Computed values

With DFT-r2SCAN, we obtain for scandium manganese fluoride (ScMn2F8) in I-42m, No. 121 a maximum local spin moment of 4.240 Bohr magnetons. Calculations on the Mg-Au compound Mg3Au in P6_3/mmc, No. 194 (-0.8% biaxial strain in the (0001) plane) with optB88-vdW yield a volume per atom of 20 Å^3/atom. In the lab, unstrained Mg3Au (P63/mmc) shows a volume of 19.72 Å³/atom (diffraction).